Calculated properties

At the PBE level, the rhombohedral IrNi3 (11-20) surface in R-3m, #166 (6.5-Å-thick slab) shows a surface energy of 2.27 J/m2.
According to LDA, B incorporated on the Si sublattice (site 2 of 4) in triclinic SiO2 in P1, #1 (1 out of 8) has a total spin magnetic moment of the cell of 1 Bohr magnetons and a largest atomic spin magnetic moment of 0.246 Bohr magnetons.
At the HSE06@PBE level, monoclinic Y2SbNbO8 in C2, #5 shows a calculated electronic band gap of 4.43 eV.
At the PW91 level, the (0001) surface of C40 NbSi2 in P6222 (8.8 Å film) shows a vacuum work function of 4.01 eV. Measurements on NbSi2 (P6222) find a work function of 4.18 eV (298 K).
At the SevenNet-l3i5+D3(BJ) (machine-learned potential) level, a (110) slab of argutite (GeO2) (15.9-Å-thick slab) shows a surface energy of 1.24 J/m2.
According to PBE, trigonal NbWS2Se2 in P3m1, #156 has an electronic DOS in a window of about ±0.4 eV centered on the Fermi energy of 0.386 states/eV per atom.
At the r2SCAN level, a neutral La vacancy in LaRu2As2 in I4/mmm (25-atom cell) shows an electronic DOS in a window of about ±0.4 eV centered on the Fermi energy of 0.445 states/eV per atom.
At the r2SCAN+rVV10 level, CoC2N2S2 in C2/m shows an a of 10.20 Å, a cell parameter along the b axis of 3.585 Å, a unit-cell edge length c of 5.927 Å, a ρ_calc of 2.788 g/cm³, an average distance from each atom to its closest neighbor of 1.400 Å and an angle β between the conventional lattice vectors a and c of 105.8 deg. When it is measured, a = 10.612, b = 3.709, c = 6.14 Å (1.5 K, neutron powder diffraction, on the paper's own axes) and the density is 1.955 g/cm³.